Calculated properties

Zn₂Cd₂SSe₂Te [#1] was studied in TPSSh, where its theoretical band gap equals 1.71 eV.

Within DFT-r2SCAN, Ca₂SnSe₃ [#164] is found to have a lowest optical phonon at the zone centre (negative if imaginary) of 47.81 cm⁻¹, a mean lattice thermal conductivity at 300 K of 1.517 W/(m K), a lattice thermal conductivity across the c axis at 300 K of 1.564 W/(m K), a lattice thermal conductivity along the c axis at 300 K of 1.423 W/(m K) and a mean lattice thermal conductivity at 300 K with a single isotope of each element of 1.531 W/(m K).

Sc₃In₂GaN₆ [#156] (shear strain of +1.12% between the [11̄00] and [0001] directions) was studied in DFT-r2SCAN, where its static dielectric constant equals 12.5.

Within MS2, MgAl₂Te₄ [#125] is found to have a theoretical band gap of 0.39 eV.

Within DFT-PBEsol, HfZrN₂ [#123] is found to have a formation energy of -1.90 eV/atom.

ZnTi₅ [#187] was studied in DFT-r2SCAN (remark: doubtful), where its resistivity times mean free path, ρλ (along c) equals 45.26 10⁻¹⁶ Ω m².

Within PET-OMat-S (machine-learned potential), Ba3SrN4Br2 [P1] is found to have a formation energy of -1.17 eV/atom.

Ba₄HfSnO₈ [#65] was studied in DFT (LDA), where its hole mass (harmonic mean over directions) equals 1.877 m_e.

TiCoPtCu [#216] was studied in EAM (force field), where its elastic constant C11 equals 108.2 GPa, its elastic constant C12 equals 150.8 GPa and its elastic constant C44 equals 67.94 GPa.

r-BN [R3m] (-1% uniaxial strain along [11-20]) was studied in DFT-HSE06, where its theoretical band gap equals 5.34 eV. In experiments on unstrained BN (3-layer polytype, R3m), the optical gap is 5.95 eV (8 K, micro-photoluminescence).

Within HSEsol, C54 TiSi2 [Fddd] (-1.6% biaxial strain in the (100) plane) is found to have a density of states within about 0.2 eV of the Fermi level of 0.269 states/eV per atom.

InGa₄P₂As₃ [#160] was studied in DFT-PBEsol (remark: without LO-TO splitting), where its highest zone-center phonon equals 366 cm-1.

2H-silicon carbide (under biaxial strain of +2.4% in the (112̄0) plane, other dimensions fixed) was studied in DFT (LDA), where its theoretical smallest direct gap equals 3.835 eV. In the lab, unstrained SiC (cubic, F-43m) shows a smallest direct gap of 6.0 eV (300 K).

AgAlGeSe₄ [#82] was studied in DFT (LDA), where its formation energy equals -0.43 eV/atom.

CaNi₂PtAl₂ [#65] was studied in DFT (LDA), where its formation energy equals -0.74 eV/atom.

CrWMo2Pt8 [I4/mmm] was studied in r2SCAN-L, where its formation energy equals -0.28 eV/atom.

Mg₄AgAl [#97] was studied in WC, where its density of states within about 0.2 eV of the Fermi level equals 0.406 states/eV per atom.

Within DFT-PBEsol, RhPt [Pmmn] is found to have a density of states within about 0.2 eV of the Fermi level of 1.650 states/eV per atom, a mean Fermi velocity of 3.345 10⁵ m/s, a Drude plasma energy (mean over directions) of 7.711 eV, a resistivity times mean free path, ρλ (mean over directions) of 3.968 10⁻¹⁶ Ω m² and an energy relative to the P4/mmm structure of -2.35 meV/atom.

Within DFT-HSE06, SrMnIrP₂ [#119] (remark: without LO-TO splitting) is found to have a highest zone-center phonon of 419 cm-1.

Within r2SCAN+rVV10, Ba₂InO₃F [#129] (+1% equibiaxial strain in (001)) is found to have a theoretical band gap of 2.77 eV. In experiments on unstrained Ba2InO3F (P4/nmm), the band gap is 4.28 eV (powder, diffuse reflectance).

Within HSE12, Mg2SiO4 [P-3m1] (+2.4% uniaxial strain along [1-100]) is found to have a theoretical smallest direct gap of 7.118 eV. In experiments on unstrained Mg2SiO4 (forsterite, Pnma), the band gap is 8.8 eV (298 K, approximate value).

Ra₂SrSeS₂ [#15] was studied in DFT-HSE06 (remark: doubtful: it includes the strain energy of another functional's geometry), where its energy of mixing from Ra2SrS3 and Ra2SrSe3 in the Immm structure equals 5.959 meV/atom.

yttria (Y₂O₃) [#12] was studied in PET-OMat-S+D3(BJ) (machine-learned potential), where its volume equals 13.5 Å³/atom. As measured, Y2O3 (Ia-3) has a volume of 14.89 Å³/atom (diffraction).

HfNbVN₃ [#149] was studied in PET-OMat-S (machine-learned potential), where its elastic constant C44 equals 156.2 GPa, its Poisson's ratio (Hill average) equals 0.288, its longitudinal speed of sound in a polycrystal equals 6.921 km/s, its transverse speed of sound in a polycrystal equals 3.779 km/s and its elastic Debye temperature equals 567.0 K.